Measurements on K2PtBr6 (Fm-3m) find a volume of 30.80 Å³/atom (diffraction). With PBEsol, we obtain for vacancy-ordered double perovskite potassium bromoplatinate an atomic volume of 29 Å³/atom.
With PBE, we obtain for In<sub>4</sub>GaSb<sub>5</sub> (Cm, No. 8) (+2.4% (001) biaxial strain, out-of-plane dimension fixed) a mean nearest-neighbour distance of 2.845 angstrom, a shortest In nearest-neighbour distance of 2.898 angstrom and a maximum first-shell In–neighbour separation r<sub>max</sub> of 2.936 angstrom.
With PET-MAD-S 1.6 (machine-learned potential), we obtain for Ba<sub>2</sub>SnTiO<sub>6</sub> (Amm2, No. 38) (biaxial ε<sub>∥</sub> = -1%, (001) plane) a strain energy E<sub>s</sub> of 2.850 meV atom⁻¹ and an average in-plane normal stress (+ tensile, − compressive) of -3.401 GPa.
Calculations on HfWCAl (R3m, No. 160) with PBE yield a density of electronic states g(E) within roughly 0.2 eV on either side of the Fermi level of 0.448 states/eV per atom and a ⟨v<sub>F</sub>⟩ of 4.045 10⁵ m/s.
As measured, AuZn (Pm-3m) has a volume of 15.48 Å³/atom (diffraction). With SevenNet-l3i5 (machine-learned potential), we obtain for AuZn (R-3m) (remark: doubtful: it relaxed to a cell whose proportions differ from the given one's by over 8%) an atomic volume of 17 Å³/atom.
With PBEsol, we obtain for HgZnTe<sub>2</sub> (P-4m2, No. 115) (remark: without LO-TO splitting) a highest phonon wavenumber at q = 0 (without LO–TO splitting) of 173 cm^-1.
Calculations on silver chromium disulfide (AgCrS<sub>2</sub>) (C2/m, No. 12) with PBE (remark: doubtful: it includes the strain energy of another functional's geometry) yield a ΔE<sub>f</sub> of -0.6 eV atom⁻¹.
Calculations on Cu<sub>2</sub>In (Amm2, No. 38) (lattice fixed to that of Ag<sub>2</sub>In) with PBE yield a density of electronic states g(E) within roughly 0.2 eV on either side of the Fermi level of 0.380 states/eV per atom.
With PBEsol, we obtain for C14 Laves phase TiFe2 (P63/mmc) (-1.5% biaxial strain in the (0001) plane) a magnetic moment per atom of 0.3 Bohr magnetons per atom.
With r2SCAN+D3(BJ), we obtain for SnGe3O8 (Cmmm) (-4.5% uniaxial strain along [001]) a hole effective mass (harmonic mean over directions) of 1.377 m_0, a strain energy E<sub>s</sub> of 30.80 meV atom⁻¹ and a σ (uniaxial, tension positive) of -22.38 GPa.
Calculations on IrAl<sub>5</sub>Cu (P-6m2, No. 187) (+4.5% (0001) biaxial strain, out-of-plane dimension fixed) with PET-OMAD-S (machine-learned potential) yield a strain energy E<sub>s</sub> of 35.62 meV atom⁻¹ and an average in-plane normal stress (+ tensile, − compressive) of 7.546 GPa.
Calculations on TiSnS4 (Imma) (+1.5% biaxial strain in the (100) plane) with PET-OMAD-S (machine-learned potential) yield an atomic volume of 22 Å³/atom.
With r2SCAN, we obtain for PbNb2O6 (R3) a hole effective mass (harmonic mean over directions) of 2.077 m_0.
Calculations on Ta4Si3Ge (Pmmm) with PBEsol yield a ρ<sub>calc</sub> of 11.67 g/cm^3, a mean nearest-neighbour distance of 2.580 angstrom, a cell parameter a of 3.545 angstrom, a lattice parameter b of 4.677 angstrom, a cell length c of 7.559 angstrom and a mean bond length between the Ta site and its 12 nearest neighbours of 2.844 angstrom.
Calculations on Zn2As3I (C2/c) (-1.5% uniaxial strain along [010]) with GLLB-SC yield a calculated E<sub>g</sub> of 1.6 eV.
With PBEsol, we obtain for Ba<sub>2</sub>CuO<sub>2</sub>Cl (R-3m, No. 166) (biaxial ε<sub>∥</sub> = -2%, (0001) plane) a strain along the (0001) plane normal of 2.072 %.
Calculations on FeNiO<sub>2</sub> (P4/mmm, No. 123) with PBEsol yield a ΔE<sub>f</sub> of -0.7 eV atom⁻¹.
With PBEsol, we obtain for Ga3Al3N5P (Cm) (+3% biaxial strain in the (001) plane) a maximum first-shell Al–neighbour separation r<sub>max</sub> of 1.951 angstrom and a strain along the (001) plane normal of -2.421 %.
With mBJ, we obtain for Mg2Zn3O5 (R3m) a hole effective mass (harmonic mean over directions) of 1.401 m_0.
With PBE, we obtain for Ta2V3CN4 (P3m1) an atomic volume of 10 Å³/atom.
When Si (Fd-3m) is measured, the Poisson's ratio is 0.223 (isotropic aggregate from single-crystal data), the Vickers hardness is 11.7 GPa (175 g load), the longitudinal speed of sound is 9.04 km/s, the transverse speed of sound is 5.84 km/s and the Debye temperature is 647 K (calorimetric, low-temperature limit, T to 0 K). With PBEsol, we obtain for silicon (Si) a ν<sub>VRH</sub> of 0.230, a hardness (Vickers, empirical estimate) of 9.337 GPa, a polycrystalline P-wave velocity of 8.707 km/s, a polycrystalline transverse sound velocity of 5.157 km/s and a Debye temperature derived from elastic moduli of 625.9 K.
Calculations on TiTaWN3 (Pm) (at 4.5 GPa) with r2SCAN+rVV10 yield a density of electronic states g(E) within roughly 0.4 eV on either side of the Fermi level of 0.181 states/eV per atom.
Experimentally, Fe0.5Ni0.5 (alloy, Fm-3m) has an ordered moment of 2.6 μB (for Fe, neutron diffraction and magnetometry). With r2SCAN, we obtain for NiFe (Pm-3m, No. 221) a density of electronic states g(E) within roughly 0.2 eV on either side of the Fermi level of 1.280 states/eV per atom, a ⟨v<sub>F</sub>⟩ of 3.166 10⁵ m/s, a spin polarization ratio near the Fermi energy of -78.37 % and a largest single-site spin moment (m<sub>max</sub>) of 3.096 μ_B.
Calculations on hcp Cr (P63/mmc) with TPSS yield a density of electronic states g(E) within roughly 0.2 eV on either side of the Fermi level of 1.452 states/eV per atom, a ⟨v<sub>F</sub>⟩ of 3.367 10⁵ m/s and a structural energy difference ΔE relative to the bcc phase of 441.5 meV atom⁻¹.